Simulation summary

r²SCAN gives GeO₄Sn in #14 (remark: without LO-TO splitting) a highest Γ-point phonon frequency of 803 cm^-1.

In experiments on Cu3TaS4 (P-43m), the highest zone-centre phonon is 413 cm⁻¹ (nanostructure, Raman). PBEsol gives sulvanite-type copper tantalum sulfide in #215 (remark: without LO-TO splitting) a highest Γ-point phonon frequency of 415 cm^-1.

GFN1-xTB (tight binding) predicts that a two-dimensional crystal of tungsten disulfide (strained -1.5% along both in-plane axes) (remark: without LO-TO splitting) has a highest Γ-point phonon frequency of 459 cm^-1.

LDA gives GeS₂Sn in #26 (remark: without LO-TO splitting) a highest Γ-point phonon frequency of 309 cm^-1.

PET-OMAD-S (machine-learned potential) gives BInN₂ in #156 (remark: without LO-TO splitting) a highest Γ-point phonon frequency of 1132 cm^-1.

Experiment gives SiS2 (bulk chain structure of edge-sharing tetrahedra, Ibam) a highest zone-centre phonon of 630 cm⁻¹ (Raman). PBE+D3(BJ) predicts that SiS2 in P6222 (remark: without LO-TO splitting) has a highest Γ-point phonon frequency of 579 cm^-1.

r²SCAN predicts that Al₄AsP₃ in #38 (-1.2% uniaxial deformation along [010]) (remark: without LO-TO splitting) has a highest Γ-point phonon frequency of 436 cm^-1.

PBEsol predicts that LaSc in P4/mmm (+2% biaxial strain in the (001) plane) (remark: without LO-TO splitting) has a highest Γ-point phonon frequency of 169 cm^-1.

PET-OMat-S (machine-learned potential) gives Co₆Ga₂Mn₃Sb in #164 (remark: without LO-TO splitting) a highest Γ-point phonon frequency of 266 cm^-1.

PBEsol gives rock-salt TiN in Fm-3m (remark: without LO-TO splitting) a highest Γ-point phonon frequency of 536 cm^-1.

PBE predicts that beryllium sulfate in #82 (remark: without LO-TO splitting) has a highest Γ-point phonon frequency of 1072 cm^-1.

PBEsol gives Al₃AsNP in #156 (remark: without LO-TO splitting) a highest Γ-point phonon frequency of 662 cm^-1.

MACE-MPA-0 (machine-learned potential) gives AsGa₂InP₂ in #156 (remark: without LO-TO splitting) a highest Γ-point phonon frequency of 350 cm^-1.

PET-OMat-S (machine-learned potential) predicts that C₅GeSi₄ in #119 (remark: without LO-TO splitting) has a highest Γ-point phonon frequency of 892 cm^-1.

SevenNet-0 (machine-learned potential) predicts that Ag₂CuSn in #31 (remark: without LO-TO splitting) has a highest Γ-point phonon frequency of 160 cm^-1.

MACE-MPA-0 (machine-learned potential) predicts that O₆PbSc₂Sn in #146 (remark: without LO-TO splitting) has a highest Γ-point phonon frequency of 615 cm^-1.